{"formula": "fluorinated m-HfO2(-111) with 18.3 F/nm²", "case": "reaction Hf(OiPr)4* → Hf vacancy + Hf(OiPr)4(g) at a top Hf atom (originally bonded to 6 F; already out on the surface, 6.3 Å from its lattice site), in a rebuilt form of the surface, 1.31 nm² cell", "xc": "ωB97M-V//r2SCAN+rVV10", "remark": "not checked against measurements; includes a rearrangement of the surface; the surface has many rebuilt forms, and lower ones may exist; the surface is metastable, as it has a lower form", "E_des of the etch product [eV]": 4.39}
{"formula": "Cl-passivated Si(111) (one Cl per top-layer Si)", "case": "one impact of a neutral 50 eV Ar atom, incident along the normal, aimed at a point 0.1 Å from the highest Si atom, on a line that passes 0.10 Å from Cl 2.1 Å above the top and 0.10 Å from Si at the top, slab at 0 K, at the moment of the greatest force on the projectile", "xc": "PBEsol on r2SCAN geometries", "remark": "not checked against measurements; one trajectory, not a mean", "potential energy V (zero for the slab at rest with the projectile far away) [eV]": 25.75}
{"formula": "ligand-exchange pathway from MoH(O)2Br + BH3 to MoH2(O)2 + BH2Br in the gas phase", "xc": "ωB97X-D3(BJ)", "length of the reacting Mo–Br bond in the first reactant [Å]": 2.39, "first-reactant Mayer bond order for the Mo–Br bond that undergoes reaction": 1.03, "q(Mo) (Hirshfeld, reactant 1) [e]": 0.83, "r(B-H) for the reacting bond of reactant 2 [Å]": 1.20, "Mayer bond order of the reacting B-H bond in the second reactant": 0.98, "q(B) (Hirshfeld, second reactant) [e]": 0.18}
{"formula": "reaction Co(acac)2(g) → Co(s) + 3 C2H4(g) + 4 CO(g) + H2(g)", "case": "acac: acetylacetonate", "xc": "RPBE//rev-vdW-DF2", "remark": "this method missed its lab check, putting depositions too far uphill", "ΔEel for the reaction [eV]": 5.10, "ΔG at 200 °C with each gas at 1 bar [eV]": -0.83, "ΔG at 300 °C with each gas at 1 bar [eV]": -1.91, "ΔG at 400 °C with each gas at 1 bar [eV]": -2.98}
{"formula": "MoSi2", "sg": "I4/mmm", "xc": "r2SCAN+rVV10 on rescaled r2SCAN geometries", "E_f [eV atom⁻¹]": -0.49, "lab value": "formation enthalpy -131 kJ/mol (298 K, thermochemical tables)"}
{"formula": "zinc-blende CdTe", "sg": "F-43m", "case": "Ta on Cd's site, net spin 0 μB at charge +3 and 1 μB at charge +2", "xc": "r2SCAN", "remark": "such energies were too low in their lab check", "vertical emission energy for radiative electron capture at charge state +3 [eV]": 0.86, "vertical photoionization energy for hole emission from charge state +3 [eV]": 0.31}
{"formula": "AlN(10-10), with one OH on each top Al and one H on each top N", "case": "band of the O-H stretch of weakly hydrogen-bonded OH bonded to Al (4 modes per cell) at the reacting site before the step O-H* + MoO2Cl2 → O-MoO2Cl* + HCl, 0.9 nm² cell", "xc": "PBEsol", "mean bond length ⟨r⟩ of the stretching bonds [Å]": 0.977}
{"formula": "4H-silicon carbide", "case": "complex of silicon-site gallium and silicon-site gallium, 4H polytype, charge -1, spin 1/2, on the hexagonal site of Si and the hexagonal site of Si, about Cs symmetry, nucleus: C with 4 Si at 1.87 to 1.89 Å, 2.99 Å from the atom with the most spin, mean of 2 alike", "xc": "HSE06", "smallest-magnitude principal value of the ¹³C hyperfine tensor [MHz]": -0.06, "middle principal component of the carbon-13 HFC tensor (ordered by magnitude) [MHz]": -0.52, "largest-magnitude principal component of the carbon-13 HFC tensor [MHz]": 9.04, "core-polarization contribution to the ¹³C isotropic hyperfine coupling constant [MHz]": -3.44}
{"formula": "bilayer of a-Al2O3 on top of a-SiO2", "case": "O atom (bonded to 3 Al at 1.75 to 1.82 Å; 3.5 Å from the defect's centre; 3.4 Å into the amorphous Al2O3 from the interface) at an O vacancy with added 2 H (charge +2; 0.4 Å into the amorphous Al2O3 from the interface) in a stack", "xc": "PBEsol ΔSCF on HSE06 geometries", "remark": "atoms' shifts narrowly missed their lab check; one small model of the interface; includes a wider rearrangement of the stack", "change in the same atom's O 1s binding energy on introducing the defect [eV]": 1.85, "contribution of initial-state effects to the oxygen 1s XPS shift compared with the same atom without the defect [eV]": 1.75, "final-state contribution to the O 1s core-level shift relative to the same atom without the defect [eV]": 0.10}
{"formula": "C2H6/m-HfO2(001) (clean surface)", "case": "coverage 0.95 per nm², intact", "xc": "r2SCAN+rVV10", "remark": "the surface is metastable, as it has a lower form", "shortest interfacial H-Hf bond, adsorbate H to substrate Hf [Å]": 2.40, "largest C-H bond length change upon adsorption [Å]": 0.016, "largest Δr(C–C) upon adsorption [Å]": -0.006}
{"formula": "free-standing (001) slab of monoclinic (P21/c) Hf0.5Zr0.5O2 with 6 cation layers", "case": "Hf and Zr in alternate planes, 2×1 cell, bare, doped with 1 Ce for Hf per 53 Å² cell, dopants in the middle layers", "xc": "r2SCAN+rVV10", "remark": "not checked against measurements", "layer-resolved mean bond-vector change on doping, cation layer 1 from the higher-E_vac face of the pristine film [Å]": 0.12, "layer-resolved mean bond-vector change on doping, cation layer 2 from the higher-E_vac face of the pristine film [Å]": 0.20, "layer-resolved mean bond-vector change on doping, cation layer 3 from the higher-E_vac face of the pristine film [Å]": 0.19, "layer-resolved mean bond-vector change on doping, cation layer 4 from the higher-E_vac face of the pristine film [Å]": 0.11, "layer-resolved mean bond-vector change on doping, cation layer 5 from the higher-E_vac face of the pristine film [Å]": 0.06, "layer-resolved mean bond-vector change on doping, cation layer 6 from the higher-E_vac face of the pristine film [Å]": 0.04}
{"formula": "the aqueous cleavage of the Zr-O bond of Zr(OH)3-OZr(OH)3 (a cluster model of ZrO2) by water", "case": "1 further explicit water, in pure water, hydrolysis", "xc": "ωB97M-V/C-PCM//B3LYP-D4", "remark": "this method missed its lab check; the metal has fewer neighbors than in many solids, so may react far more easily than its film; the metal may hold too few waters; ωB97M-V's barriers on metals are below measured ones; forms with a further bridge, which can be much lower, were left out", "free energy of activation ΔG_act (25 °C, max. rise from reactants or any prior minimum) [kJ mol⁻¹]": 54.6, "log10(k_Eyring/s⁻¹) per bond at 25 °C in pure water": 3.2}
{"formula": "amorphous In-Ga-O with In:Ga = 1:2", "case": "Ga atom (bonded to 4 O; 2.84 Å from the defect) at interstitial H (charge -1; as H on metal; nearest metals Ga at 1.5 Å, Ga at 1.9 Å, Ga at 2.8 Å, In at 3.0 Å and Ga at 3.1 Å)", "xc": "LAK on r2SCAN geometries", "remark": "such values missed their lab check; a learned potential made the glass; usually not the lowest form at this charge", "quadrupole interaction constant C_Q of the ⁷¹Ga nucleus [MHz]": 16.1}
{"formula": "amorphous In-Ga-Zn-O (In:Ga:Zn = 1:3:6)", "case": "Ga atom (bonded to 4 O; 3.36 Å from the defect) at an O vacancy holding two H (charge +2; as one H on metal and a hydroxyl; the missing O was bonded to 2 Ga and 1 Zn; nearest metals Ga at 1.8 Å, Ga at 1.9 Å, Zn at 2.6 Å, Zn at 3.2 Å and Ga at 3.4 Å)", "xc": "LAK on r2SCAN geometries", "remark": "such values missed their lab check; a learned potential made the glass", "quadrupole interaction constant C_Q of the ⁷¹Ga nucleus [MHz]": 10.9}
{"formula": "conversion of adsorbed HCOOH to adsorbed COOH plus adsorbed hydrogen on Rh(111) covered beforehand by 1.3 hfac per nm²", "case": "1.57 nm² cell, hfac: hexafluoroacetylacetonate", "xc": "rev-vdW-DF2", "remark": "this method missed its lab check on clean surfaces' barriers; the clean surface's value is doubtful; the clean surface's cell may differ in width", "change in apparent activation energy relative to the clean surface, both measured from the gas phase [eV]": -0.14}
{"formula": "zincblende zinc selenide", "sg": "F-43m", "case": "zinc-site rhodium", "xc": "r2SCAN with HSE06 band edges", "minimum stable charge state [e]": -1}
{"formula": "Ta adatom on free-standing monolayer 2H-MoS2", "xc": "rev-vdW-DF2", "remark": "the adatom has sunk in, nearly as a split interstitial; the same atoms are lower as another defect; such values missed their lab check", "trap level Et − Ev (0/-1) [eV]": 1.71, "trap depth Ec − Et (0/-1) [eV]": 0.01, "vacuum-referenced (0/-1) charge transition level [eV]": -4.45}
{"formula": "H diffusion along the coincidence interface of Cu(111) with Ta-terminated trigonal Ta2N(0001)", "case": "matched at 13:9 surface cells, rotated by 13.9°, Ta2N strained by -1.2% and -1.2%", "xc": "r2SCAN", "remark": "this method missed its lab check; an idealized interface", "Ea along [-101], with any defect formation energy included [eV]": 0.55, "Ea along [1-21], with any defect formation energy included [eV]": 0.55, "activation energy in the easiest direction minus the bulk value [eV]": 0.18, "activation energy of the triple product sδD_gb minus that of bulk diffusion (easiest direction) [eV]": -0.32}
{"formula": "Al(111) clean surface", "case": "reaction SiH2Cl2 → SiH2Cl* + Cl* (dissociative adsorption), 1.10 nm² cell", "xc": "r2SCAN+rVV10", "remark": "this method missed its lab check on barriers; a higher saddle may lie on the way; a lower path may exist", "activation energy from the adsorbed state [eV]": 1.08, "energy of the transition state above the separated reactants [eV]": 0.37, "reverse activation energy [eV]": 1.01, "max(Ej − Ei) over all states i and later states j of the reaction path [eV]": 1.08}
{"formula": "Al3Sc", "sg": "Pm-3m", "case": "Ru on Sc's site at the coherent twin boundary on (111), a mirror twin", "xc": "PBEsol on rescaled r2SCAN geometries (VASP)", "remark": "not checked against measurements; the reference site may not be converged; a lower structure may be missing", "segregation energy at the site closest to the fault plane (negative = bound) [eV]": -0.049, "ΔE_seg (most favorable site near the fault, negative = segregation favored) [eV]": -0.262}
{"formula": "La–Ti co-doped polar o-phase Hf0.5Zr0.5O2 (Pca2_1) with La on 12.5% and Ti on 6.25% of cation sites, compensated by vacancies on 3.12% of O sites", "case": "stress-free, one quasi-random Hf13Zr13La4Ti2O62 cell, single domain, axis 1 the long one and 3 along the polarization as counted from fluorite", "xc": "LDA", "remark": "not checked against measurements; the polar phase is strongly distorted; functionals disagree widely", "piezoelectric coefficient d33 [pm/V]": -0.6, "effective d33,f of a film clamped by its substrate, along c [pm/V]": 0.45}
{"formula": "surface reaction Ni(CH2CHCH2)_ads → Ni(CH2CHCH)_ads + H_ads on NiSi(010) terminated by both Ni and Si atoms (axis convention b < a < c)", "xc": "r2SCAN+rVV10//rev-vdW-DF2", "remark": "the same calculation in rev-vdW-DF2 missed its lab check", "barrier height from the adsorbed reactant to the transition state [eV]": 0.76}
{"formula": "amorphous In-Ga-O with In:Ga = 1:5", "case": "O atom (neighbours Ga at 1.86 Å (which has 4 O), Ga at 1.91 Å (5 O), In at 2.14 Å (6 O); 3.73 Å from the defect) at an O vacancy (charge +2; the missing O was bonded to 1 In and 2 Ga; nearest metals Ga at 2.5 Å, In at 2.7 Å, In at 3.4 Å, Ga at 3.6 Å and Ga at 3.7 Å), 1 eV broadening, energy scale calibrated to ZnO's measured peak", "xc": "r2SCAN with half a core hole", "remark": "such values missed their lab check; a learned potential made the glass; includes a lasting rearrangement of the glass", "O K-edge XANES onset energy at σ = 0.25 Mb [eV]": 532.28, "O K-edge XAS centroid (528–548 eV) [eV]": 539.14, "E_peak (O K-edge XAS, peak 1 of 3) [eV]": 533.9, "O K-edge photoabsorption peak location (no. 2 of 3) [eV]": 536.8, "position of the 3rd of 3 oxygen K-edge X-ray absorption peaks [eV]": 539.3}
{"formula": "zirconium silicate", "sg": "I41/amd", "case": "silicon-site ruthenium", "xc": "HSE06", "remark": "a further charge may be stable", "most positive stable charge state [e]": 2}
{"formula": "GaAl3P4", "sg": "P-43m", "case": "gallium-site rhodium, an ordered alloy", "xc": "r2SCAN with HSE06 band edges", "ZPL (h⁺ capture at q = -1) [eV]": 1.30, "structural relaxation energy after a defect of charge -1 captures a hole [eV]": 0.20, "average phonon energy for hole capture in charge state -1 [meV]": 37, "lower bound to the Huang-Rhys S factor for hole capture at a centre in charge state -1": 5.4, "classical barrier ΔEb for non-radiative hole capture in the -1 charge state [eV]": 1.54, "emission linewidth at 300 K for hole capture by the -1 charge state [eV]": 0.26}
{"formula": "the gas-phase dissociation Hf(NHtBu)(OMe)3⁺ → Hf(NHtBu)(OMe)2 + OCH3⁺ (rearranged)", "xc": "ωB97M-V//ωB97X-D3(BJ)", "remark": "not checked against measurements", "dissociation energy (T = 0 K) [eV]": 4.81}
{"formula": "prereaction complex for the ligand exchange Rh(CH3)2Cl(g) + Al(CH3)3(g) → Rh(CH3)3(g) + Al(CH3)2Cl(g)", "case": "singlet", "xc": "PW6B95-D3(BJ)//ωB97X-D3(BJ)", "remark": "not checked against measurements", "enthalpy relative to the separated reactants at 298 K [kJ mol⁻¹]": -112.7}
{"formula": "α-quartz GeO2", "sg": "P3121", "case": "F on O's site next to Si on Ge's site, charge 0, spin 1/2, about C1 symmetry, nucleus: O with 2 Ge at 1.74 to 1.78 Å, 1.78 Å from the atom with the most spin", "xc": "PBEsol on HSE06 geometries", "remark": "this charge is never the stable one", "¹⁷O isotropic hyperfine coupling constant [MHz]": -58.4, "electron–nuclear dipolar coupling constant T for ¹⁷O (A∥ = A_iso + 2T) [MHz]": -20.5, "¹⁷O nuclear quadrupole coupling e²Qq/h [MHz]": -6.59, "spin-up minus spin-down electron count in the atom's Voronoi cell [electrons]": 0.126}
{"formula": "HCHO* dissociation to CH2* + O* on the Ti5Si3(0001) surface exposing both Si and Ti", "xc": "RPBE//rev-vdW-DF2", "remark": "the program warned about an electronic state", "barrier height from the adsorbed reactant to the transition state [eV]": 0.72, "apparent activation energy relative to the gas-phase reactant [eV]": -1.53}
{"formula": "one Bi atom on suspended single-layer 1H-MoTe2 with one O substituting for Te on the upper side", "case": "at the transition state for passing through", "xc": "r2SCAN+rVV10", "out-of-plane position relative to the sheet center plane [Å]": -1.81, "Bader partial charge of bismuth [e]": 0.32, "Bi magnetic moment (Hirshfeld) [μB]": 0.02, "M_tot [μB]": 1, "nearest-neighbor Bi–Mo distance [Å]": 2.76, "nearest-neighbor Bi–Te distance [Å]": 2.77}
{"formula": "monoclinic ZrO2", "sg": "P21/c", "case": "As on O's site, on the O site with 3 Zr neighbours at a mean 2.09 Å, net spin 1 μB at charge 0 and 0 μB at charge -1", "xc": "r2SCAN", "remark": "it has rearranged away from the named sites; one charge is never the lowest (negative U); the host also self-traps holes; such barriers missed their lab check, and real ones can be far lower", "Marcus hole-capture barrier, q = -1 [eV]": 0.99}
{"formula": "wurtzite gallium nitride", "sg": "P63mc", "case": "complex of nitrogen-site fluorine and nitrogen-site fluorine, charge +1, spin 1/2, about C1 symmetry, nucleus: F with 2 Ga at 1.94 to 2.02 Å and 1 F at 2.22 Å, part of the defect, 4.18 Å from the atom with the most spin", "xc": "DD-PBE0 on HSE06 geometries", "remark": "this charge is never the stable one", "spin-up minus spin-down electron count in the atom's Voronoi cell [electrons]": 0.001}